{"formula": "MnNi2SnS6", "sg": "Cm", "case": "-1.5% biaxial strain in the (001) plane", "xc": "rev-vdW-DF2", "unit-cell parameter a [Å]": 6.105, "lattice constant b [Å]": 10.43, "unit-cell edge length c [Å]": 5.859, "mass density [g cm⁻³]": 4.811, "mean nearest-neighbour distance [Å]": 2.201, "shortest S nearest-neighbour distance [Å]": 2.068}
{"formula": "rock salt LaS", "case": "under 1 GPa pressure", "measured": "LaS (Fm-3m) at ambient pressure: a = 5.788 Å (diffraction); LaS (cubic, Fm-3m) at ambient pressure: density 5.61 g/cm³ (298 K)", "xc": "PBEsol", "unit-cell parameter a [Å]": 5.783, "mass density [g cm⁻³]": 5.872, "mean nearest-neighbour distance [Å]": 2.891, "shortest La nearest-neighbour distance [Å]": 2.891, "first-shell La bond distance (max.) [Å]": 2.891, "volume change [%]": -1.080}
{"formula": "C1 Zr1", "sg": "P63/mmc", "case": "under 10 GPa pressure", "measured": "C1 Zr1 (fcc, Fm-3m) at ambient pressure: density 6.7 g/cm³", "xc": "r²SCAN", "unit-cell parameter a [Å]": 3.323, "unit-cell edge length c [Å]": 5.238, "mass density [g cm⁻³]": 6.846, "mean nearest-neighbour distance [Å]": 2.323}
{"formula": "Al1 As4 Ga3", "sg": "Pm", "xc": "PBE", "unit-cell parameter a [Å]": 6.685, "lattice constant b [Å]": 4.066, "unit-cell edge length c [Å]": 7.028, "mass density [g cm⁻³]": 4.659, "mean nearest-neighbour distance [Å]": 2.488, "β (conventional cell) [degrees]": 90.02}
{"formula": "Pb2OS", "sg": "P-4m2", "xc": "rev-vdW-DF2", "unit-cell parameter a [Å]": 4.700, "unit-cell edge length c [Å]": 4.115, "mass density [g cm⁻³]": 8.446, "mean nearest-neighbour distance [Å]": 2.651}
{"formula": "Ag1 Cd1 Cu1", "sg": "Imma", "case": "uniaxial strain ε = -1.5% along [001]", "xc": "PBEsol", "unit-cell parameter a [Å]": 4.990, "lattice constant b [Å]": 5.566, "unit-cell edge length c [Å]": 7.085, "mass density [g cm⁻³]": 9.582, "mean nearest-neighbour distance [Å]": 2.652, "shortest Ag nearest-neighbour distance [Å]": 2.575}
{"formula": "Ga3 In1 Te4", "sg": "P3m1", "case": "uniaxial strain ε = -2% along [1-100]", "xc": "PBE+D3(BJ)", "unit-cell parameter a [Å]": 4.082, "unit-cell edge length c [Å]": 16.87, "mass density [g cm⁻³]": 5.620, "mean nearest-neighbour distance [Å]": 2.620, "shortest In nearest-neighbour distance [Å]": 2.612, "first-shell In bond distance (max.) [Å]": 2.815}
{"formula": "Ga3 In2 Sb5", "sg": "R3m", "case": "under biaxial strain of -1% in the (0001) plane", "xc": "PBE", "unit-cell parameter a [Å]": 4.472, "unit-cell edge length c [Å]": 55.66, "mass density [g cm⁻³]": 5.413, "mean nearest-neighbour distance [Å]": 2.719, "shortest Ga nearest-neighbour distance [Å]": 2.687, "first-shell Ga bond distance (max.) [Å]": 2.723}